Computed values

Calculations on HfZrSnSe6 (Cm, no. 8) with PBE+D3(BJ) (remark: doubtful: the gap is so narrow that the bands may be crossed or inverted) yield a calculated minimum direct energy gap of 0.679 eV. Calculations on CuZnS2(11-20) surface (P3m1, no. 156) (film thickness 3.8 Å) with PBE yield an E_surf of 0.31 J/m2. Calculations on Ta2NbSi6 (C222, no. 21) with PET-OMat-S (machine-learned potential) yield a bulk modulus of 178 GPa. Calculations on body-centered tetragonal indium metal with PET-OMAD-S (machine-learned potential) yield an average volume per atom of 25.8 Å³ per atom. As measured, it has a volume of 25.49 Å³/atom (diffraction). Calculations on a two-dimensional structure of HfVSe2Te2 (Pm, no. 6) (1 layer thick) with PBE+D3(BJ) yield an average nearest-neighbor distance ⟨dNN⟩ of 2.622 Å, a thickness between the outermost atoms of 3.447 Å, a unit-cell edge length a of 3.648 Å and a cell length b of 6.269 Å. Calculations on a neutral vacant lithium site (Va_Li) (14-fold site) in LiH2N (C2, no. 5) (32-atom host supercell, chemical potentials taken from the elemental phases) with r2SCAN (remark: doubtful: it includes the strain energy of another functional's geometry) yield a formation enthalpy of 3.68 eV. Calculations on the (0001) surface of MnCo2 (P-3m1) (6.0 Å film) with PBEsol (remark: doubtful) yield an E_surf of 2.52 J/m2. Calculations on Ni2AuSn (Fm-3m) with PET-OMat-S (machine-learned potential) yield a Voigt–Reuss–Hill shear modulus of 21.83 GPa, a Young's modulus (Voigt–Reuss–Hill average) of 62.38 GPa, a c11 of 149.0 GPa, a c12 of 144.1 GPa and a c44 of 61.53 GPa. Calculations on a (11-20) surface slab of ordered Cd0.5Zn0.5S (~8 Å thick, indexed on the ordered crystal's axes, outermost S replaced by Te) with SCAN yield an E_vac − E_VBM of 6.08 eV. Calculations on CaPd2As2(100) surface (I4/mmm, no. 139) (film thickness 4.3 Å) with PBEsol yield an E_surf of 0.84 J/m2. Calculations on ordered In0.2Ga0.4Al0.4Sb (R3m, no. 160) with HSEsol yield a calculated minimum direct energy gap of 0.595 eV. With PBE, we obtain for the (11-20) surface of Cd2SeTe (P3m1) (9.1 Å film) a CBM depth below vacuum of 4.11 eV. With PBE, we obtain for manganese on the hafnium site (Mn_Hf) in ordered Hf0.5Ti0.5Si (P21/m, no. 11) (1-in-8 replacement) a ΔE_sub of 1.94 eV. Calculations on cotunnite lead difluoride(001) surface (film thickness 15.7 Å) with RPBE (remark: doubtful: it includes the strain energy of another functional's geometry) yield an E_surf of 0.07 J/m2. With PBE+D3(BJ), we obtain for lead on the indium site (Pb_In) in ordered In0.5Ga0.5S (P63mc, no. 186) (1-in-8 replacement) a ΔE_sub of 1.58 eV. With PBEsol, we obtain for Pt3Ga (R-3m, no. 166) an average DOS within approximately ±0.4 eV of the Fermi level of 0.566 states/eV per atom. With LDA, we obtain for tellurium at a substitutional site (Te_Sb) in rhombohedral elemental antimony (R-3m, no. 166) (1-in-32 replacement) (remark: doubtful: it includes the strain energy of another functional's geometry) a ΔE_sub of 0.19 eV. Calculations on zinc-blende niobium mononitride(110) surface (film thickness 16.8 Å) with r2SCAN yield an E_surf of 0.32 J/m2. With r2SCAN, we obtain for the (110) surface of Ti4AgCu (P4/mmm) (6.2 Å film) a vacuum work function of 3.99 eV. With PBEsol, we obtain for ordered NiGe0.5Si0.5(010) surface (P21/m, no. 11) (film thickness 8.5 Å) an E_surf of 1.91 J/m2. With PBEsol, we obtain for cubic gallium(III) arsenide an average volume per atom of 22.7 Å³ per atom. When GaAs (F-43m) is measured, the volume is 22.59 Å³/atom (diffraction). Calculations on a two-dimensional structure of 3R-tungsten disulphide (R3m, no. 160) (number of layers: 3) with r²SCAN+D3(BJ) yield an energy of cleavage of 0.48 J/m2. Calculations on a two-dimensional structure of Hf2ZrS6 (R-3, no. 148) (1 layer thick) with r²SCAN+rVV10 yield an E_vac − E_VBM of 6.69 eV. Calculations on β-Si3N4 (P63/m) with PBE0@PBE yield a calculated maximum bandgap in the neighbourhood of the Fermi energy of 6.480 eV and a calculated E_LUMO − E_HOMO of 6.480 eV. When Si3N4 (amorphous) is measured, the band gap is 4.8 eV (photoelectron spectroscopy). With PBE, we obtain for Au3AgCu2Sn2 (Pm, no. 6) an average distance d_avg from Au to the 12 nearest atoms of 2.968 Å. Calculations on yttrium on the niobium site (Y_Nb) in NbSi2C3 (P3m1, no. 156) (25% Y-doped) with PBEsol yield a unit-cell edge length a of 3.179 Å, a unit-cell parameter c of 8.144 Å, an average nearest-neighbor distance at the 4-coordinate dopant site of 2.254 Å and a lattice volume change on a per-atom basis of 2.776 %. Calculations on the (110) facet of diamond (carbon) (hydrogen-terminated film, 13.8 Å thick) with vdW-DF2 yield an E_vac − E_VBM of 3.67 eV. With PBE, we obtain for tin on the indium site (Sn_In) in wurtzite indium(III) nitride (P63mc, no. 186) (5.56% Sn-doped) a calculated E_LUMO − E_HOMO of 0.000 eV. With PBE, we obtain for the (100) surface of ZrPtGe2 (Pmn21) (4.1 Å film) an E_surf of 1.06 J/m2. Calculations on LaYZr2O7 (Imma, no. 74) with r2SCAN yield an average volume per atom of 13.8 Å³ per atom. With PBE, we obtain for ordered Cd0.5Hg0.5S(11-20) surface (P3m1, no. 156) (film thickness 8.3 Å) an E_vac − E_VBM of 5.90 eV. Calculations on YVO4 (I41/amd) with PBEsol yield a unit-cell edge length a of 7.099 Å, a unit-cell parameter c of 6.234 Å, a crystallographic density Dx of 4.310 g cm⁻³, an average nearest-neighbor distance ⟨dNN⟩ of 1.804 Å and a smallest interatomic separation of 1.708 Å. Experimentally, it has a = 7.144 Å (tetragonal) and a density of 4.22 g/cm³ (298 K).